Calculated properties

At the r²SCAN level, Ag1 F4 Li2 [#14] (remark: the magnetic order is undecided) shows a maximum magnetic moment on an individual atom of 0.56 Bohr magnetons, a μ<sub>0M</sub> of 0.16 T and an E(lowest non-FM order) − E(FM) of -1 meV per magnetic atom.

According to r2SCAN+rVV10, the (11-20) O6 Pt1 Sr4 surface [#167] has an IP of 3.3 eV.

At the r2SCAN+rVV10 level, Ag2 S1 Sn1 Te3 Zn1 [#8] shows a modulus of elasticity in shear of 15 GPa and a tensile modulus of 41 GPa.

According to HSE06, Ba2 Mn1 O6 Te1 [#225] has a ΔH<sub>f</sub> of -2.2 eV/atom.

According to r²SCAN, the (21-30) Ge1 Hf2 P1 surface [#194] has a surface energy of 1.6 J m⁻².

At the r²SCAN level, Al2 In1 N3 [#186] (spin-restricted) shows a ΔH<sub>f</sub> of -1.0 eV/atom.

At the r²SCAN level, Pd1 Pt8 S8 Sn7 [#1] shows a theoretical density of 9.88 g/cm^3, a decomposition energy ΔE<sub>d</sub> (compound minus competing phases) of 95 meV/atom and a cohesive energy of 4.54 eV/atom.

According to r2SCAN+rVV10, O7 P2 Tl4 [#164] has a modulus of elasticity in shear of 18 GPa and a tensile modulus of 48 GPa.

According to r2SCAN+rVV10, ordered Hg<sub>0.75</sub>Zn<sub>0.25</sub>Se [#121] has a B<sub>0</sub> of 55 GPa.

At the r2SCAN+rVV10 level, Co3 Mn5 [#229] shows an average surface energy of the equilibrium crystal shape of 2.61 J m⁻², a Wulff area ratio A<sub>hkl</sub>/A<sub>total</sub> for the dominant form of 39 %, a flatness of the equilibrium crystal habit of 1, an elongation of the Wulff shape of 1, a degree of sphericity of the equilibrium crystal habit of 0.97 and a formation energy E<sub>f</sub> of 5 nm NPs of 0.086 eV/atom.

At the r²SCAN level, the (001) surface of Sr3GaGe3 [Imm2] (remark: on the first side of (001), with the saddle 0.65 eV below the gas) shows a ΔE‡_diss from H<sub>2</sub>O(g) (r²SCAN) of 0.00 eV.

According to r2SCAN+rVV10, C3 Ti4 [#12] has a V/N of 11 Å3/atom.

At the r²SCAN level, Ba3 F12 Sc2 [#127] shows a V/N of 15 Å3/atom.

According to a search for other structures (r2SCAN, from learned potentials' guesses), Gd2 O5 Zr1 [#63] has an energy above this phase of the most stable alternative polymorph from a structure search of -39 meV/atom.

In the lab, Hg3 Tl1 (Pm-3m) shows a volume of 24.72 Å³/atom (diffraction). At the r²SCAN level, Hg3 Tl1 [#221] shows a V/N of 27 Å3/atom.

At the r2SCAN's harmonic phonons level, TlCaBr3 [Cmcm] shows a zero-point correction to E<sub>g</sub> from r2SCAN phonons, excluding lattice expansion of -202 meV and a fixed-cell band-gap renormalisation at 300 K using r2SCAN phonons of -508 meV.

At the r2SCAN+rVV10 level, Ag3 F12 Zn4 [#204] shows a V/N of 13 Å3/atom.

According to r2SCAN+rVV10, the (110) surface of Tl3TaSe4 [I-43m] has an IP of 5.4 eV.

In experiments on Cs2 O2 (orthorhombic, Immm), the density is 4.7 g/cm³. At the r2SCAN+U level, Cs2 O2 [#71] (spin-restricted) shows a theoretical density of 4.70 g/cm^3.

At the r²SCAN level, the (011) surface of Bi3InTa4O16 [P2] shows a surface energy of 0.9 J m⁻².

At the HSE06 level, AuInI4 [I-4] shows a theoretical lowest direct bandgap of 2.38 eV and a theoretical E<sub>g</sub>^SOC of 2.07 eV.

According to r2SCAN with independent particles and HSE06's gap, Ba1 O3 Zn2 [#71] (gap: HSE06, wavelength: 589, thickness: 500) has a polarization anisotropy of the absorption onset of 0.38 eV, an α(589 nm) of 0.00 per μm, a theoretical maximum solar cell efficiency for a film 500 nm thick of 0.2 %, an ion-clamped dielectric constant within the independent-particle approximation (IPA) of 4.00 and a constringence of 30.3.

According to RPBE, the (010) surface of Zn2InSb5 [Cm] (remark: perhaps lowered by a distortion) has a surface energy of 0.0 J m⁻².

According to the study of adsorption in HSE06+D4 (starting from r2SCAN's structures), the (0001) Al1 C2 Nb4 surface [#194] has a HSE06+D4 adsorption energy of hydrogen of -1.66 eV, a HSE06+D4 adsorption energy of chlorine of -3.11 eV and a difference in adsorption energies ΔE<sub>ads</sub>(H) − ΔE<sub>ads</sub>(Cl) from D4-corrected HSE06 of 1.46 eV.